compound & space group & case & measured & theory & remark & result \\
\hline
TiMo3CN3 & P3m1 & +1.6% biaxial strain in the (0001) plane & - & PBEsol & - & calculated band gap 0.00 eV \\
tetragonal O6 Pb2 Ru1 Sn1 & #87 & - & - & PW91 & doubtful: it includes the strain energy of another functional's geometry & formation energy -1.14 eV/atom \\
ordered Ge$_{0.625}$Si$_{0.375}$ & P3m1 & 2 GPa & - & PBE & - & lattice constant a 3.950 Å; lattice constant c 12.97 Å; density 4.237 g/cm³; mean distance to the nearest neighbour 2.412 Å; shortest distance from Ge to its first shell of neighbours 2.398 Å; longest distance from Ge to its first shell of neighbours 2.469 Å \\
PbZnTiS4 & R3m & - & - & MACE-MPA-0 (machine-learned potential) & doubtful: it includes the strain energy of another functional's geometry & formation energy -0.72 eV/atom \\
CaMnBi2 & P4/nmm & - & a = 4.498, c = 11.069 Å (295 K, neutron powder diffraction) & PBEsol & - & lattice constant a 4.447 Å; lattice constant c 10.53 Å; density 8.179 g/cm³; mean distance to the nearest neighbour 3.003 Å; shortest distance from Mn to its first shell of neighbours 2.777 Å; longest distance from Mn to its first shell of neighbours 2.777 Å \\
Sc6NiTe2 & P-62m & - & - & PBE & doubtful: it includes the strain energy of another functional's geometry & formation energy -0.69 eV/atom \\
Ti$_{2}$Ru$_{2}$CN & I-4m2 & - & - & LDA & - & density of states within about 0.2 eV of the Fermi level 0.680 states/eV per atom \\
Nb$_{8}$CN$_{7}$ & C2/m & +1% axial strain in the [100] direction & - & r2SCAN & - & lattice constant a 10.44 Å; lattice constant b 5.953 Å; lattice constant c 7.610 Å; density 8.232 g/cm³; mean distance to the nearest neighbour 2.206 Å; shortest distance from Nb to its first shell of neighbours 2.201 Å \\
ordered Ge$_{0.5}$Si$_{2.5}$N$_{4}$ & Pm & +4.5% shear, axes [010] and [001] & - & HSE06@PBE & - & calculated band gap 5.58 eV \\
ordered Si$_{0.5}$Ge$_{0.5}$ & R-3m & - & - & PBEsol & - & volume 21.3 Å³/atom \\
BaSrTiZrO6 & F-43m & - & - & PBEsol & - & mean electron effective mass 0.58 m_e \\
HfZr$_{3}$C$_{3}$N & R3m & (0001) biaxial strain, ε = +2.4% & - & MS2 & - & density of states within about 0.2 eV of the Fermi level 0.146 states/eV per atom \\